First-principles data

Cu2ZnSnSSe3 [Cm], +2% biaxial strain in the (001) plane / PBE+D3 / elastic strain energy: 3.439 meV atom⁻¹ / average in-plane normal stress (+ tensile, − compressive): 1.346 GPa
GeSi3 [Pmm2], at 3 GPa / PET-OMAD-S (machine-learned potential) / cell volume per atom: 19.9 Å3/atom
B₆N₅P [Cm, No. 8] / GFN1-xTB (tight binding) / bulk elastic modulus: 317 GPa
AlNbAs₂Br₂, atomically thin sheet, biaxially strained in plane by +0.8% / PBEsol / calculated minimum vertical band gap: 0.776 eV
MnCoFe₂ [C2/m, No. 12] / r²SCAN / density of states within about 0.2 eV of the Fermi energy: 0.908 states/eV per atom / average band velocity magnitude at E_F: 2.670 10⁵ m/s / electron spin polarization in an energy window around E_F: -42.95 % / maximum local spin moment: 3.060 μ_B
YAlO₃ [R3̄, No. 148] / SevenNet-0 (machine-learned potential) / lowest q = 0 optical phonon frequency ν_opt (minus sign if imaginary): 168.0 1/cm
Cd₈S₃Se₅ [R3m, No. 160] / rev-vdW-DF2 / calculated bandgap energy: 0.46 eV
SrInBi [P6₃/mmc, No. 194] / PET-OMAD-S (machine-learned potential) (remark: without LO-TO splitting) / ω_max(Γ): 139 1/cm
BeSc₃PS₄ [P4̄3m, No. 215] / PET-OMat-S (machine-learned potential) / lowest q = 0 optical phonon frequency ν_opt (minus sign if imaginary): 61.76 1/cm
MnFe₂Ir₄Ni₅ [Pmmm, No. 47] / PET-OMat-S (machine-learned potential) / bulk elastic modulus: 183 GPa
Al3P2As [Imm2] / r²SCAN / cell volume per atom: 21.3 Å3/atom
Hf3MoN4 [Pmn21] / LAK / density of states within about 0.4 eV of the Fermi energy: 0.346 states/eV per atom
Na₂WO₄ [Fd3̄m, No. 227] / PBE / cell volume per atom: 14.1 Å3/atom; vs measured: volume 13.59 Å³/atom (298 K, diffraction)
WP [P6̄m2, No. 187], (0001) in-plane biaxial strain of -3% / WC / density of states within about 0.2 eV of the Fermi energy: 0.344 states/eV per atom / average band velocity magnitude at E_F: 7.511 10⁵ m/s / elastic strain energy: 35.84 meV atom⁻¹ / average in-plane normal stress (+ tensile, − compressive): -13.25 GPa
KGdIr₂S₆ [P4/mmm, No. 123] / PBE / density of states within about 0.2 eV of the Fermi energy: 0.758 states/eV per atom / electron spin polarization in an energy window around E_F: 4.23 %
KCdCl₃ [Pm3̄m, No. 221] / vdW-DF-C09 / lowest q = 0 optical phonon frequency ν_opt (minus sign if imaginary): 18.64 1/cm
DyHf₂Zr [Pmm2, No. 25] / PET-OMat-S (machine-learned potential) / formation enthalpy: 0.08 eV atom⁻¹
HfN [P63/mmc], +1% biaxial strain in the (0001) plane / PBE / cell volume per atom: 11.9 Å3/atom; vs measured: unstrained HfN (Fm-3m): volume 11.53 Å³/atom (diffraction)
SnSiO₄ [P2₁/c, No. 14], at 8 GPa / mBJ / calculated bandgap energy: 3.91 eV
TiVO₄ [I4̄m2, No. 119], relaxed from F₂₂₂ / CHGNet 0.3.0 (machine-learned potential) / cell volume per atom: 11.6 Å3/atom
LiNbS₃ [R3c, No. 161], (0001) biaxial strain, ε_∥ = -4.5%, ε_⊥ = 0 / optB86b-vdW / calculated bandgap energy: 0.61 eV
defect chalcopyrite CdAl2Te4 [I-4] / r²SCAN / cell volume per atom: 33.0 Å3/atom
GeSi3O8 [C2/m], +2% uniaxial strain along [001], other dimensions held / r²SCAN / electron effective mass m*: 0.46 m_0
InGa₄Sb₅ [I4̄m2, No. 119] / LAK / calculated bandgap energy: 0.00 eV
rock-salt ScS [Fm-3m] / BLYP / calculated bandgap energy: 0.00 eV; vs measured: band gap 0 eV (metallic, no gap)
Al₂BP₃ [C222₁, No. 20], C2 atomic arrangement / PBE+D3(BJ) / calculated bandgap energy: 1.00 eV
InGaS₂ [R3m, No. 160] / PET-OMat-S+D3(BJ) (machine-learned potential) / single-crystal elastic constant C44: 9.71 GPa / polycrystalline Poisson's ratio ν (Hill average): 0.252
GeSi₃C₄ [P3m1, No. 156] / HSE06@PBE / calculated bandgap energy: 2.91 eV
LiNaClBr [R3m, No. 160], (0001) biaxial strain, ε_∥ = +3%, ε_⊥ = 0 / PBE+D3 / calculated bandgap energy: 4.46 eV
RbFeF4 [P4/mmm], +2% biaxial strain in the (001) plane / r²SCAN / lattice parameter a: 3.960 Å / c-axis length: 6.348 Å / D_calc: 3.624 g cm⁻³ / average nearest-neighbor distance ⟨d_NN⟩: 2.110 Å / minimum first-shell distance around Rb: 3.089 Å / longest Rb–neighbour distance in the first coordination sphere: 3.089 Å
SrHgTe₂ [R3̄m, No. 166] / PBE / formation enthalpy: -0.74 eV atom⁻¹
Sn4S5Se3 [Cm], -0.8% uniaxial strain along [100] / HSE06@PBE / calculated minimum vertical band gap: 1.201 eV; vs measured: unstrained SnS1.25Se0.75 (alloy, P-3m1): optical gap 1.71 eV (300 K, piezoreflectance)